Computed values

Within BLYP, hcp lithium (space group P6₃/mmc) is found to have a density of states within about 0.2 eV of the Fermi energy of 0.489 states/eV per atom, a Fermi velocity averaged over the Fermi surface of 7.609 10⁵ m/s, a polarization-averaged intraband plasma energy of 6.581 eV, a Drude ħω_p (ab-plane component) of 6.578 eV, a Drude plasma frequency for light polarized along c of 6.587 eV and a direction-averaged resistivity scaling figure of merit (ρ_0λ) of 9.367 10⁻¹⁶ Ω m². In the lab, Li (Im-3m) shows a plasma energy of 6.4 eV (by fitting optical data) and a plasma energy of 6.4 eV (Drude fit to optical data).
TiW (space group Cmmm) (-1.5% uniaxial strain along [010]) was studied in PBEsol, where its density of states within about 0.2 eV of the Fermi energy equals 1.369 states/eV per atom, its Fermi velocity averaged over the Fermi surface equals 4.108 10⁵ m/s, its strain energy per atom equals 2.666 meV per atom and its uniaxial stress σ (positive in tension) equals -3.527 GPa.
Within LDA, intermetallic Au₇Cu (space group C2/m) (+3% (100) biaxial strain, out-of-plane dimension fixed) (remark: doubtful: the k-mesh, or the interpolation on it, may be too coarse) is found to have a density of states within about 0.2 eV of the Fermi energy of 0.260 states/eV per atom.
molybdenum monosulfide (MoS) (space group P6₃/mmc) was studied in LDA, where its density of states within about 0.2 eV of the Fermi energy equals 0.925 states/eV per atom and its Fermi velocity averaged over the Fermi surface equals 4.406 10⁵ m/s.
Within r²SCAN, InS (space group Fm-3m) is found to have a density of states within about 0.2 eV of the Fermi energy of 0.469 states/eV per atom, a Fermi velocity averaged over the Fermi surface of 7.924 10⁵ m/s, a VRH shear modulus G of 12.05 GPa, a VRH Young's modulus of 34.09 GPa, a c11 of 74.57 GPa and a c12 of 62.11 GPa.
Within PBEsol, the calcium lanthanum tantalum nitride Ca₂LaTaN₄ (space group I4̄m2) (remark: doubtful) is found to have a density of states within about 0.2 eV of the Fermi energy of 0.047 states/eV per atom.
A sheet of TaWTe4 (-1% biaxial strain in its plane) was studied in revPBE, where its density of states within about 0.2 eV of the Fermi energy equals 0.629 states/eV per atom.
Within PBEsol, the lanthanum iridium phosphide LaIrP (space group I4₁md) (-2.25% (110) biaxial strain, out-of-plane dimension fixed) is found to have a density of states within about 0.2 eV of the Fermi energy of 0.633 states/eV per atom, a strain energy per atom of 22.85 meV per atom and a mean in-plane stress (negative in compression) of -8.528 GPa.
ordered Cd₀.₅Mg₀.₅S₀.₇₅Te₀.₂₅ (space group Pmmm) (at 8 GPa) was studied in r²SCAN+D4, where its density of states within about 0.2 eV of the Fermi energy equals 0.052 states/eV per atom.
MnNiAsBr (space group P3m1) was studied in PBEsol, where its density of states within about 0.2 eV of the Fermi energy equals 0.520 states/eV per atom, its Fermi velocity averaged over the Fermi surface equals 2.751 10⁵ m/s, its degree of spin polarisation around E_F equals 51.13 % and its largest single-site spin moment (m_max) equals 3.360 Bohr magnetons.
Within optB88-vdW, the strontium ruthenium arsenide SrRu₂As₂ (space group I4/mmm) is found to have a density of states within about 0.2 eV of the Fermi energy of 0.375 states/eV per atom.
Within PBEsol, indium monotelluride-II is found to have a density of states within about 0.2 eV of the Fermi energy of 0.451 states/eV per atom and a Fermi velocity averaged over the Fermi surface of 10.31 10⁵ m/s.
A nanosheet of niobium tungsten sulfide NbW₃S₈ (uniaxial strain of +1.2% parallel to the shortest primitive vector) was studied in PBE, where its density of states within about 0.2 eV of the Fermi energy equals 0.293 states/eV per atom.
zirconium monosilicide (ZrSi) (space group F4̄3m) (at 12 GPa) was studied in WC (remark: doubtful: the average over energy may be far from the value at the Fermi level itself, and can even change the other way), where its density of states within about 0.2 eV of the Fermi energy equals 0.665 states/eV per atom.
Within PBEsol, Li₂AsCl (space group P6̄m2) (at 6 GPa) (remark: doubtful) is found to have a density of states within about 0.2 eV of the Fermi energy of 0.105 states/eV per atom.
Within PW91, the vanadium titanium silicide VTiSi₂ (space group Cmmm) (at the lattice parameters of HfTiSi₂) is found to have a density of states within about 0.2 eV of the Fermi energy of 0.872 states/eV per atom.
Within r²SCAN, the gadolinium iron germanide GdFe₂Ge₂ (space group I4/mmm) is found to have a density of states within about 0.2 eV of the Fermi energy of 0.692 states/eV per atom and a largest single-site spin moment (m_max) of 6.847 Bohr magnetons.
Within PBE, ordered PtGe₀.₅Si₀.₅ (space group Pmc2₁) (uniaxial [010] strain of -3%) is found to have a density of states within about 0.2 eV of the Fermi energy of 0.240 states/eV per atom, a strain energy per atom of 6.740 meV per atom and a uniaxial stress σ (positive in tension) of -4.400 GPa.
Within r²SCAN, TiNbSi4 (space group Amm2) is found to have a density of states within about 0.2 eV of the Fermi energy of 0.365 states/eV per atom.
ordered Cs₀.₅Rb₀.₅ (space group P4/mmm) (-1.2% (001) biaxial strain) was studied in AM05, where its density of states within about 0.2 eV of the Fermi energy equals 1.024 states/eV per atom and its Fermi velocity averaged over the Fermi surface equals 4.725 10⁵ m/s.
Within revTPSS, intermetallic MgZn₂ (space group C2/c) is found to have a density of states within about 0.2 eV of the Fermi energy of 0.260 states/eV per atom.
Within PBE, intermetallic Fe₆GaSn (space group P4/mmm) (at 10 GPa) is found to have a density of states within about 0.2 eV of the Fermi energy of 0.537 states/eV per atom, a degree of spin polarisation around E_F of -57.33 % and a largest single-site spin moment (m_max) of 2.318 Bohr magnetons.
intermetallic AgAl (space group R3̄m) (initially CuPt-type) was studied in LAK, where its density of states within about 0.2 eV of the Fermi energy equals 0.296 states/eV per atom.
Within WC, intermetallic CuAl₃ (space group P4/mmm) is found to have a density of states within about 0.2 eV of the Fermi energy of 0.293 states/eV per atom and a relative total energy (Cmmm phase taken as zero) of -57.44 meV per atom.
Within rev-vdW-DF2, PbMn₂GeO₆ (space group P4mm) (remark: doubtful) is found to have a density of states within about 0.2 eV of the Fermi energy of 0.144 states/eV per atom and a degree of spin polarisation around E_F of 73.58 %.
the cesium lithium cobalt fluoride CsLiCoF₄ (space group P4/mmm) was studied in PBE (remark: not the ground state), where its density of states within about 0.2 eV of the Fermi energy equals 0.679 states/eV per atom, its degree of spin polarisation around E_F equals -100 % and its largest single-site spin moment (m_max) equals 2.533 Bohr magnetons.
Within PBE, Sr2TiCrO6 (space group P4/mmm) is found to have a density of states within about 0.2 eV of the Fermi energy of 0.322 states/eV per atom, a degree of spin polarisation around E_F of 99.86 % and a largest single-site spin moment (m_max) of 1.853 Bohr magnetons.
Within LDA, NbReS2Se2 (space group P-6m2) (-2% uniaxial strain along [1-100]) is found to have a density of states within about 0.2 eV of the Fermi energy of 0.725 states/eV per atom.
Within LAK, CsCl-type lithium auride is found to have a density of states within about 0.2 eV of the Fermi energy of 0.201 states/eV per atom.
Within PBEsol, manganese sulfide (MnS) (space group F4̄3m) (at 2 GPa) is found to have a density of states within about 0.2 eV of the Fermi energy of 0.730 states/eV per atom, a Fermi velocity averaged over the Fermi surface of 3.964 10⁵ m/s, a degree of spin polarisation around E_F of -4.60 %, a largest single-site spin moment (m_max) of 3.732 Bohr magnetons and a relative enthalpy ΔH (vs. NiAs-type) of 285.6 meV per atom. Experimentally, MnS (β, zinc blende, F-43m) at ambient pressure has an ordered moment of 5 μB (for Mn).
TiSeTe (space group P3m1) was studied in LDA, where its density of states within about 0.2 eV of the Fermi energy equals 0.418 states/eV per atom, its VRH shear modulus G equals 29.08 GPa, its VRH Young's modulus equals 72.54 GPa, its c11 equals 111.3 GPa, its c12 equals 32.00 GPa and its c13 equals 23.00 GPa.
Within r²SCAN, the barium tantalum oxide BaTaO₃ (space group Pm3̄m) (remark: doubtful) is found to have a density of states within about 0.2 eV of the Fermi energy of 0.245 states/eV per atom.